| crystal | space group | case | functional | remark | result | experimental value |
|---|---|---|---|---|---|---|
| gold nickel oxide (AuNiO2) | #194 | - | PBE | - | mean atomic volume 12 Å³ per atom | - |
| Hf2S3Se | - | sheet | r2SCAN | - | VBM depth below vacuum 6.4 eV | - |
| tantalum manganese aluminum arsenide (TaMn6Al3As3) | #187 | -3.6% biaxial strain in the (0001) plane, other dimensions held | PBEsol | - | mean nearest-neighbour (NN) spacing 2.454 Å; minimum first-shell distance around Ta 2.707 Å; longest Ta–neighbour distance in the first coordination sphere 3.124 Å | - |
| MgCu2 intermetallic | #139 | - | r2SCAN | - | density of states N(E) averaged over approximately E_F ± 0.2 eV 0.300 states/eV per atom; average electron speed at the Fermi level 10.99 10⁵ m/s | - |
| palladium nickel silicide (PdNi3Si4) | #6 | +3.6% uniaxial strain along [001] | LDA | - | density of states N(E) averaged over approximately E_F ± 0.2 eV 0.329 states/eV per atom | - |
| wurtzite aluminium arsenide | - | -3.6% uniaxial strain along [11-20], other dimensions held | HSE06@PBE | - | calculated bandgap energy 2.1 eV | unstrained AlAs (F-43m): band gap = 2.16 eV (298 K) |
| zinc-blende GaAs | F-43m | - | PBEsol | - | calculated bandgap energy 0.4 eV | band gap = 1.42 eV (sphalerite, 298 K) |
| Fe2Co5Ni intermetallic | #123 | - | MS2 | - | density of states N(E) averaged over approximately E_F ± 0.2 eV 0.767 states/eV per atom; spin polarisation near the Fermi level -57.10 %; highest spin moment of any atom 2.655 Bohr magnetons | - |
| KCaZrBiO6 | #216 | - | r2SCAN | - | calculated bandgap energy 2.2 eV | - |
| B20 CoSi | P213 | - | r2SCAN | - | aggregate compressional wave velocity V_P 7.840 km/s; aggregate shear-wave velocity V_S 4.391 km/s; Debye temperature Θ_D from the average sound velocity 664.0 K | Debye temperature = 625 K (B20, from elastic constants) |
| TaTi2Co8Ni | Pmm2 | - | PBEsol | - | magnetic moment 0.5 Bohr magnetons per atom | - |
| B2 PdLi | - | +2% biaxial strain in the (001) plane | PET-OMAD-S (machine-learned potential) | - | mean atomic volume 13 Å³ per atom | unstrained PdLi (Pm-3m): volume = 13.19 Å³/atom (diffraction) |
| LaSc3N4 | I4/mmm | - | PBEsol | - | density 5.233 g/cm³; mean nearest-neighbour (NN) spacing 2.284 Å; lattice parameter a 4.736 Å; c-axis length 9.333 Å; La-site bond length averaged over the 6 nearest neighbours 2.404 Å | - |
| cesium sodium telluride (CsNaTe) | #129 | on the lattice of CsNaSe | PBE | - | static dielectric constant 7 | - |
| Ni2MnIn | Fm-3m | - | r2SCAN | - | density of states N(E) averaged over approximately E_F ± 0.2 eV 0.712 states/eV per atom; average electron speed at the Fermi level 4.353 10⁵ m/s; spin polarisation near the Fermi level -51.88 %; highest spin moment of any atom 3.855 Bohr magnetons | ordered moment = 3.7 μB (for Mn, 15 K, XMCD) |
| zinc-blende SiGe | F-43m | - | PBEsol | - | calculated minimum direct band gap 1.578 eV | - |
| lead zirconium titanium oxide (Pb3ZrTi2O9) | #164 | - | PBE | - | lattice parameter a 5.711 Å; c-axis length 7.093 Å; density 7.895 g/cm³; mean nearest-neighbour (NN) spacing 2.109 Å | - |
| MnCrB7C | Pm | - | r2SCAN | doubtful: it includes the strain energy of another functional's geometry | formation energy -0.1 eV/atom | - |
| indium gallium antimonide (InGaSb2) | #9 | - | PBEsol | - | energy relative to the ordered P3m1 structure -4.999 meV atom⁻¹ | - |
| gold aluminum sulfide (AuAlS2) | #194 | - | PBE | - | lowest ω_opt(Γ) (< 0 if imaginary) 36.42 cm⁻¹ | - |
| Mg3ZnO4 | Cmmm | - | MACE-MPA-0 (machine-learned potential) | - | Voigt–Reuss–Hill shear modulus 96.07 GPa; polycrystalline Young's modulus (Hill) 238.6 GPa; relative energy vs. the C2/m polymorph -0.54 meV atom⁻¹ | - |
| NaLaHfSnO6 | I-4 | - | PBEsol | - | electron band mass 0.60 m_e | - |
| Pb2F3Cl | #160 | - | GW (G0W0@PBEsol) | - | calculated bandgap energy 5.6 eV | - |
| barium ruthenium oxide (Ba3Ru2O7) | #139 | - | SevenNet-0 (machine-learned potential) | - | mean atomic volume 15 Å³ per atom | - |